Compound  Symmetry  Case  Method  Remark  Result  lab value
Na2YBiTe3Se  Pm  +2% biaxial strain in the (010) plane, other dimensions held  PBEsol  without LO-TO splitting  maximum zone-center phonon frequency (no LO-TO splitting) 176 1/cm  -
ordered BaSe0.25Te0.75  No. 47  at 1.5 GPa  r2SCAN  -  ε(0) 11.6  -
barium nitride (BaN2)  No. 139  -  PBEsol  without LO-TO splitting  maximum zone-center phonon frequency (no LO-TO splitting) 1578 1/cm  -
Al3PAsSb  No. 21  -  PBEsol  -  polycrystalline longitudinal sound velocity 5.747 km/s; aggregate shear-wave velocity VS 3.197 km/s; Debye temperature (elastic) 367.5 K  -
HfPt2S2Se4  No. 12  -  SCAN+rVV10  -  hole effective mass mh* harmonically averaged over directions 1.004 mₑ  -
SrCaS2  R-3m  +2% biaxial strain in the (10-10) plane  PBEsol on HSE06 bands + SOC  -  electron mobility (directional average, 300 K) 54.56 cm²/(V s); average in-plane electron mobility at room temperature (strain plane) 54.71 cm²/(V s); μn (300 K, normal to strain plane) 54.27 cm²/(V s)  -
ordered Sc0.5Ga0.25Al0.25N  No. 10  -  GW (G0W0@r²SCAN)  -  calculated band gap 2.35 eV  -
ordered Ga0.5Al0.5N  No. 160  -  GW (G0W0@r²SCAN)  -  calculated band gap 4.35 eV  -
cobalt barium iodide (CoBa2I6)  No. 12  -  r²SCAN+rVV10  -  lowest ω_opt(Γ) (< 0 if imaginary) -84.41 1/cm  -
ordered Mg0.5Cd0.25Zn0.25O  No. 156  -  PET-OMat-S (machine-learned potential)  -  C44 35.86 GPa; Poisson's ratio from the Hill-averaged bulk and shear moduli 0.344; polycrystalline longitudinal sound velocity 5.965 km/s; aggregate shear-wave velocity VS 2.911 km/s; Debye temperature (elastic) 410.0 K  -
GeSiC2  R3m  at 5 GPa  LDA  -  calculated band gap 0.19 eV  -
Pb3Sn2S4Se  No. 160  +1.6% biaxial strain in the (0001) plane, other dimensions held  LDA  -  total energy per atom referenced to zero strain 5.200 meV atom⁻¹; average in-plane stress (σxx + σyy)/2 (tensile > 0) 2.030 GPa  -
inverse perovskite La3InN  -  -  r2SCAN  -  cell volume per atom 27.1 Å³/atom  volume = 26.96 Å³/atom (diffraction)
zirconium tantalum silicide (Zr2TaSi6)  No. 21  -  PET-OMat-S (machine-learned potential)  -  bulk elastic modulus 137 GPa  -
LiSc2AuO2Te2  No. 115  -  PBEsol  -  density of states within about 0.2 eV of the Fermi energy 0.108 states/eV per atom; G_VRH 32.35 GPa; isotropic Young's modulus in the Voigt–Reuss–Hill (VRH) scheme 85.65 GPa; C11 144.1 GPa; C12 61.95 GPa; C13 49.63 GPa  -
BSi2P  No. 122  +2.4% uniaxial strain along [100], other dimensions held  r2SCAN  -  total energy per atom referenced to zero strain 6.298 meV atom⁻¹; uniaxial stress (+ tensile, − compressive) 5.560 GPa  -